Compound; Symmetry; Case; Method; Result; expt.
θ-TaN; P-6m2; (10-10) surface plane; PBEsol; surface energy 3.0 J/m2; -
Zr6N5; C2/m; -; PBEsol; volume 13 Å³/atom; -
wurtzstannite Cu2CdGeS4; -; -; HSE06; "computed least direct gap 1.68 eV; computed band gap with spin-orbit coupling 1.67 eV"; band gap 2.05 eV (orthorhombic wurtzite-like, quoted from earlier experiment), band gap 2.04 eV (powder, external quantum efficiency edge)
tetragonal La2MgSi2; P4/mbm; (100) surface plane; r²SCAN; surface energy 1.2 J/m2; -